[DFT-PBE] Al1 Bi1 O3 [R3m], +0.75% uniaxial strain along [11-20]: c = 6.787 Å, ρ = 8.182 g/cm³, average nearest-neighbour interatomic distance = 1.958 Å, minimum distance from Bi to its nearest neighbors = 2.276 Å, longest Bi–neighbour distance in the first coordination sphere = 2.293 Å, average lateral strain = -0.179 %; vs observed: unstrained Al1 Bi1 O3 (perovskite, R3c): density = 8.201 g/cm³ (from unit-cell volume)
[DFT-PBEsol] C6 Mo3 Ta2 W1 [Cm] (remark: doubtful: it includes the strain energy of another functional's geometry): formation energy from the elements = -0.19 eV per atom
[WC] spinel copper(II) gallate [Fd3̄m]: N(E) within ~0.4 eV of E_F = 0.460 states/eV per atom, spin polarization near E_F = -72.15 %, largest local spin magnetic moment μ_spin = 0.602 Bohr magnetons
[PET-OMat-S (machine-learned potential)] CrB4 [Immm]: lowest optical phonon frequency at Γ (imaginary shown as negative) = 426.3 1/cm
[DFT (LDA)] SnO, sheet: electron affinity χ = 2.80 eV
[DFT-r2SCAN] N3 Sc2 Y1 [Immm] (remark: doubtful: it includes the strain energy of another functional's geometry): formation energy from the elements = -2.10 eV per atom
[DFT-r2SCAN] pyrite-type ruthenium disulfide [Pa3̄], +1.5% biaxial strain in the (001) plane: atomic volume = 15.3 Å³ per atom; vs observed: unstrained RuS2 (Pa-3): volume = 14.72 Å³/atom (diffraction)
[DFT-PBE] Be1 Co2 Ga1 [Fm3̄m] (remark: doubtful): N(E) within ~0.2 eV of E_F = 0.437 states/eV per atom
[PBE0] zinc-blende gallium antimonide [F4̄3m]: calculated minimum direct band gap = 1.065 eV; vs observed: band gap = 0.7 eV (sphalerite)
[DFT-PBE] kagome LuMn₆Sn₆, -1% biaxial strain in the (0001) plane: unit-cell parameter a = 5.376 Å, c = 8.978 Å, ρ = 8.993 g/cm³, average nearest-neighbour interatomic distance = 2.739 Å, minimum distance from Lu to its nearest neighbors = 2.976 Å, longest Lu–neighbour distance in the first coordination sphere = 3.489 Å; vs observed: unstrained LuMn6Sn6 (P6/mmm): a = 5.508, c = 8.989 Å (powder X-ray diffraction)
[DFT (LDA)] PbSnSeTe [P4/mmm], +3% biaxial strain in the (001) plane: atomic volume = 30.7 Å³ per atom
[PBE+D3(BJ)] Cd2 S1 Se1 [P4̄m2], +3.6% shear strain between [100] and [001]: calculated minimum direct band gap = 0.729 eV